Calculated properties

crystal; symmetry; experiment; theory; average volume per atom [Å³ per atom]
Hg2MnTe3; P3m1, no. 156; -; r2SCAN+rVV10; 33.4
La6Sb3TeSe2; C2/m; -; r2SCAN+rVV10; 32.4
Ca2MnIrO6; P2_1/c, no. 14; -; r2SCAN+U; 11.3
Ba4Au2O; P21/m; -; DFT (r2SCAN); 37.7
C11H11ClNO5Re; Pc, no. 7; -; r2SCAN+rVV10; 10.7
BaYBSe4; P21/m; -; r2SCAN+rVV10; 24.9
Nb4AuZnC2; P-6m2, no. 187; -; DFT (r2SCAN); 14.8
Y2Pd6B; R-3m; -; DFT (r2SCAN); 16.2
La2MgZn4Ge3; P-4m2, no. 115; -; DFT (r2SCAN); 20.0
YPoBr; Pmmn, no. 59; -; r2SCAN+rVV10; 36.1
Sr2Al; I4/mmm; -; DFT (r2SCAN); 38.9
Ti2Mn2RhIrGe2; P-4m2, no. 115; -; DFT (r2SCAN); 13.2
Ba2Mg3H10; C2/m, no. 12; -; DFT (r2SCAN); 12.7
K2ZnH4; Pnma, no. 62; -; DFT (r2SCAN); 16.2
PdPt2Cu; P4/mmm, no. 123; -; DFT (r2SCAN); 14.3
ZrFeIrGa; F-43m, no. 216; -; DFT (r2SCAN); 15.4
MoCrC; P21/c; -; DFT (r2SCAN); 11.5
Zr5Rh2In4; Pbam, no. 55; volume 20.23 Å³/atom (diffraction); DFT (r2SCAN); 20.6
ordered ZrIn0.8Al0.2; P4/mmm, no. 123; -; DFT (r2SCAN); 21.4
NbVWMo3; P21/m; -; DFT (r2SCAN); 15.6
VS2; R3m, no. 160; -; r2SCAN+rVV10; 17.6
Pb2Te2O7; Cm, no. 8; -; DFT (r2SCAN); 17.2
C10H12N8O4; C2/c; -; r2SCAN+rVV10; 9.4
Ta2V3Cu; P63/mmc; -; DFT (r2SCAN); 14.6